First-principles data

DFT-HSE06 gives Li2CaCrO4 (I-42m) a size of the largest magnetic moment inside any chromium atomic sphere of 1.56 μB.

DFT-HSE06 predicts that Ag2VF6 (P42/mnm) has a size of the largest magnetic moment inside any vanadium atomic sphere of 0.78 μB.

DFT-HSE06 predicts that SrIrO₃ (C2/c, no. 15) has a size of the largest magnetic moment inside any iridium atomic sphere of 0.50 μB and a size of the largest magnetic moment inside any oxygen atomic sphere of 0.11 μB.

DFT-HSE06 gives K₃TlMn₂Br₈ (P-3m1, no. 164) a size of the largest magnetic moment inside any manganese atomic sphere of 4.36 μB.

DFT-HSE06 predicts that Ra₂CrF₆ (Cmce, no. 64) has a size of the largest magnetic moment inside any chromium atomic sphere of 3.08 μB.

DFT-HSE06 predicts that NaFe₂I₂Br₆ (P-1, no. 2) has a size of the largest magnetic moment inside any iron atomic sphere of 3.89 μB, a size of the largest magnetic moment inside any iodine atomic sphere of 0.16 μB and a size of the largest magnetic moment inside any bromine atomic sphere of 0.14 μB.

DFT-HSE06 gives Bi₂MnF₁₁ (C2/c, no. 15) a size of the largest magnetic moment inside any manganese atomic sphere of 2.46 μB.

DFT-HSE06 predicts that RbNiThS3 (Cmcm) has a size of the largest magnetic moment inside any nickel atomic sphere of 0.92 μB.

DFT-HSE06 predicts that Sr₅InS₆ (C2/m, no. 12) has a size of the largest magnetic moment inside any indium atomic sphere of 0.31 μB.

DFT-HSE06 gives NaCeO₂ (I4₁/amd, no. 141) a size of the largest magnetic moment inside any cerium atomic sphere of 0.94 μB. Measurements on it find an ordered moment of 0.57 μB (for Ce, 1.5 K, neutron powder diffraction).

DFT-HSE06 predicts that Ba₂SrNbO₆ (C2/m, no. 12) has a size of the largest magnetic moment inside any oxygen atomic sphere of 0.28 μB.

DFT-HSE06 gives ZnMnIn2F6 (Fm-3m) a size of the largest magnetic moment inside any manganese atomic sphere of 4.29 μB.

DFT-HSE06 predicts that Ti6O7 (P-1) has a size of the largest magnetic moment inside any titanium atomic sphere of 0.43 μB.

DFT-HSE06 gives CsFeTi₂O₆ (C2/c, no. 15) a size of the largest magnetic moment inside any iron atomic sphere of 3.79 μB and a size of the largest magnetic moment inside any oxygen atomic sphere of 0.13 μB.

DFT-HSE06 predicts that AgNi₂VSe₄ (P-42m, no. 111) has a size of the largest magnetic moment inside any nickel atomic sphere of 0.97 μB and a size of the largest magnetic moment inside any vanadium atomic sphere of 0.48 μB.

DFT-HSE06 gives Ag4FeF8 (C2/m) a size of the largest magnetic moment inside any iron atomic sphere of 4.10 μB, a size of the largest magnetic moment inside any silver atomic sphere of 0.28 μB and a size of the largest magnetic moment inside any fluorine atomic sphere of 0.13 μB.

DFT-HSE06 predicts that Cs₃AgMn₂Br₈ (P-3m1, no. 164) has a size of the largest magnetic moment inside any manganese atomic sphere of 4.37 μB.

DFT-HSE06 predicts that RaYCuFeO₅ (P4mm, no. 99) has a size of the largest magnetic moment inside any iron atomic sphere of 3.76 μB, a size of the largest magnetic moment inside any copper atomic sphere of 0.67 μB and a size of the largest magnetic moment inside any oxygen atomic sphere of 0.23 μB.

DFT-HSE06 gives Cs₄(O₂)₃ (P1, no. 1) a size of the largest magnetic moment inside any oxygen atomic sphere of 0.27 μB.

DFT-HSE06 gives Mn₃Br₇Cl (P3m1, no. 156) a size of the largest magnetic moment inside any manganese atomic sphere of 4.25 μB, a size of the largest magnetic moment inside any chlorine atomic sphere of 0.11 μB and a size of the largest magnetic moment inside any bromine atomic sphere of 0.10 μB.

DFT-HSE06 gives Cs₈Ni₃O₈ (C2/m, no. 12) a size of the largest magnetic moment inside any nickel atomic sphere of 1.79 μB and a size of the largest magnetic moment inside any oxygen atomic sphere of 0.39 μB.

DFT-HSE06 gives Li₂MgVF₆ (R3, no. 146) a size of the largest magnetic moment inside any vanadium atomic sphere of 2.29 μB.

DFT-HSE06 predicts that Ag₂NiPdO₄ (P2/m, no. 10) has a size of the largest magnetic moment inside any nickel atomic sphere of 1.70 μB.

DFT-HSE06 predicts that V3O2F6 (P-1) has a size of the largest magnetic moment inside any vanadium atomic sphere of 1.51 μB and a size of the largest magnetic moment inside any oxygen atomic sphere of 0.17 μB.

DFT-HSE06 predicts that Li₃PaZr₂S₆ (C2/m, no. 12) has a size of the largest magnetic moment inside any protactinium atomic sphere of 0.75 μB and a size of the largest magnetic moment inside any zirconium atomic sphere of 0.40 μB.

DFT-HSE06 predicts that Co2Br3Cl (Pmm2) has a size of the largest magnetic moment inside any cobalt atomic sphere of 2.60 μB.

DFT-HSE06 gives Mn(VO)₂(PO₄)₂·4H₂O (I4/m, no. 87) a size of the largest magnetic moment inside any manganese atomic sphere of 4.24 μB, a size of the largest magnetic moment inside any vanadium atomic sphere of 0.75 μB and a size of the largest magnetic moment inside any oxygen atomic sphere of 0.10 μB.

DFT-HSE06 predicts that MnSnSbO₆ (C2/c, no. 15) has a size of the largest magnetic moment inside any manganese atomic sphere of 3.46 μB.

DFT-HSE06 gives Na₅CrCl₈ (Cmmm, no. 65) a size of the largest magnetic moment inside any chromium atomic sphere of 2.79 μB.

DFT-HSE06 predicts that LaFe₂Br₈ (Cm, no. 8) has a size of the largest magnetic moment inside any iron atomic sphere of 3.89 μB and a size of the largest magnetic moment inside any bromine atomic sphere of 0.19 μB.

DFT-HSE06 gives Na₄Y₃MoO₈ (R-3m, no. 166) a size of the largest magnetic moment inside any molybdenum atomic sphere of 1.81 μB.

DFT-HSE06 gives MnGe2O6 (C2/c) a size of the largest magnetic moment inside any manganese atomic sphere of 2.54 μB.